Compound, Space group, System, Theory, Result, observed
Sb1 Sc4 Sn1 Te2, "P2/m, no. 10", -, r2SCAN+D3(BJ)-ATM+SOC, mean density of states in a window of roughly ±0.2 eV centred on E_F 0.329 states/eV per atom, -
NbCu, P4/nmm, -, SCAN, mean density of states in a window of roughly ±0.2 eV centred on E_F 0.959 states/eV per atom; average v_F 2.875 10⁵ m/s, -
C1 W1, "P6₃/mmc, no. 194", -, SCAN, mean density of states in a window of roughly ±0.2 eV centred on E_F 0.266 states/eV per atom; energy relative to the WC-type phase 250.6 meV/atom, -
Al1 B2 Fe2, "Cmmm, no. 65", +3.6% uniaxial strain along [100], SCAN, mean density of states in a window of roughly ±0.2 eV centred on E_F 0.176 states/eV per atom; near-E_F spin polarization 38.29 %; highest spin magnetic moment among all atomic sites 1.591 μB, "unstrained Al1 B2 Fe2 (Cmmm): ordered moment = 1.22 μB (for Fe, 5 K, SQUID saturation magnetization per Fe atom)"